DFT results

MnAl2O4 spinel (space group Fd-3m) by DFT-LDA -> lattice constant a 8.093 Å [observed: a = 8.258 Å (galaxite, spinel, 298 K, X-ray diffraction)]
EuAuSb (space group P63/mmc, No. 194) by DFT (PBEsol) -> lattice constant a 4.666 Å, lattice constant c 8.066 Å [observed: a = 4.669, c = 8.486 Å]
TiOCl (titanium(III) oxide chloride) (space group Pmmn, No. 59) by revPBE (remark: it relaxed far from the starting structure) -> lattice constant a 3.294 Å, lattice constant b 4.053 Å, lattice constant c 9.937 Å [observed: a = 3.38 Å (single crystal, X-ray diffraction, on the paper's own axes)]
Ti2Ga (space group P63/mmc, No. 194) by LAK -> lattice constant a 4.574 Å, lattice constant c 5.575 Å [observed: a = 4.51, c = 5.5 Å (B8_2)]